DFT results

[B1WC] magnesium zinc sulfide Mg3ZnS4 (space group P-43m, No. 215): theoretical band gap = 3.9 eV
[r2SCAN meta-GGA] tantalum platinum selenide TaPtSe4 (space group P2/m, No. 10), at 0.5 GPa: theoretical band gap = 0.0 eV
[LDA (VWN)] intermetallic Cr3Au (space group Pm-3n, No. 223), lattice parameters set to V3Au values: theoretical band gap = 0.0 eV
[GLLB-SC] copper gallium aluminum sulfide Cu2GaAlS4 (space group I-4, No. 82), -3% uniaxial strain parallel to [110]: theoretical band gap = 3.0 eV
[r2SCAN+rVV10] In3Al4As6Sb (space group Imm2, No. 44): theoretical band gap = 0.8 eV
[HSE06 hybrid DFT] Mo2Se3Te (space group P3m1, No. 156): theoretical band gap = 1.1 eV; vs lab value: Mo2Se3Te (alloy, P63/mmc): optical gap = 1.42 eV (1 layer, photoluminescence peak)
[r2SCAN meta-GGA] lead cadmium tin selenide Pb2CdSnSe4 (space group P3m1, No. 156): theoretical band gap = 1.0 eV
[MS1] silver bismuth oxide Ag3BiO4 (space group I-42m, No. 121), lattice parameters set to Ag3NbO4 values: theoretical band gap = 0.0 eV
[M06] Al5P2AsSb2 (space group R3m), R3m order with 21% unlike pairs: theoretical band gap = 1.6 eV
[TPSSh] Cu6GeWSe8 (space group F-43m): theoretical band gap = 0.8 eV; vs lab value: Cu6GeWSe8 (hexagonal): band gap = 1.59 eV (polycrystal)
[r2SCAN-L] intermetallic AgCrRh2 (space group P4/mmm, No. 123): theoretical band gap = 0.0 eV
[HSE06 hybrid DFT] scandium iron selenide Sc6FeSe2 (space group P-62m, No. 189): theoretical band gap = 0.0 eV
[HSE06 hybrid DFT] intermetallic Mn3Fe2Co2 (space group R3m, No. 160), +1% biaxial strain parallel to (0001), zero out-of-plane strain: theoretical band gap = 0.0 eV
[LDA (VWN)] rutile VO2 (space group P42/mnm), spins parallel: theoretical band gap = 0.0 eV; vs lab value: VO2 (monoclinic M): band gap = 0.7 eV (approximate, insulating low-temperature phase)
[rMS-RPBEl] BaOsF6 (space group R-3m): theoretical band gap = 0.4 eV
[HSE06 hybrid DFT] lanthanum lutetium vanadium oxide LaLuV2O8 (space group I-4m2, No. 119), -1.6% (100) biaxial strain: theoretical band gap = 4.5 eV
[HSE06 hybrid DFT] vanadium nickel sulfide VNi4S4 (space group I-42m, No. 121): theoretical band gap = 0.0 eV
[r2SCAN meta-GGA] tantalum palladium sulfide Ta2PdS6 (space group C2/m, No. 12): theoretical band gap = 0.0 eV; vs lab value: Ta2PdS6 (C2/m): band gap = 0.82 eV (nanostructure, 3 layers)
[HSE06+D3(BJ)] silver indium sulfide AgInS (space group Ima2, No. 46), lattice parameters set to AgAuS values: theoretical band gap = 0.0 eV
[DFT-LDA] MgSn2I6 (space group C2/m), on the lattice of MgGe2I6: theoretical band gap = 1.8 eV
[r2SCAN meta-GGA] intermetallic CrMn2Pd (space group Fm-3m, No. 225), lattice parameters set to CrMn2Ni values (remark: doubtful): theoretical band gap = 0.0 eV
[HSE06 hybrid DFT] strontium palladium bromide SrPdBr6 (space group R-3m, No. 166) (remark: doubtful: it relaxed to a cell whose proportions differ from the given one's by over 8%): theoretical band gap = 1.6 eV
[HSE06 hybrid DFT] Zr2InN MAX phase, +0.8% (0001) biaxial strain: theoretical band gap = 0.0 eV
[v2-sregTM] La5As4Bi (space group I4/mmm): theoretical band gap = 0.0 eV
[GGA-PBEsol] intermetallic PtNi4Zn (space group Cmmm, No. 65), FM spin arrangement: theoretical band gap = 0.0 eV
[rev-vdW-DF2] MoSTe (space group P3m1, No. 156): theoretical band gap = 0.0 eV
[r2SCANh] PbZn3Se3Te (space group Pmm2, No. 25): theoretical band gap = 1.8 eV
[r2SCAN+rVV10] Br (space group Cmce), at 1 GPa: theoretical band gap = 1.9 eV
[rVV10] gray As (space group R-3m), +1.5% uniaxial strain along [11-20]: theoretical band gap = 0.0 eV; vs lab value: unstrained As (amorphous): band gap = 1.18 eV (300 K)
[HSE06 hybrid DFT] BaSbO3 (space group C2/m), +1.5% uniaxial strain along [001] (remark: doubtful: the k-points may have missed a band edge, or a crossing of bands): theoretical band gap = 1.6 eV; vs lab value: unstrained BaSbO3 (breathing-distorted cubic perovskite, Fm-3m): smallest direct gap = 2.54 eV (powder, 300 K, diffuse reflectance spectroscopy)
[MN12-SX] gallium sulfide GaS (space group R-3m, No. 166): theoretical band gap = 2.6 eV; vs lab value: GaS (3-layer polytype, R-3m): band gap = 2.55 eV (film, room-temperature photoluminescence)
[HSE06 hybrid DFT] Ti2ZrSiGe5 (space group C2, No. 5): theoretical band gap = 0.0 eV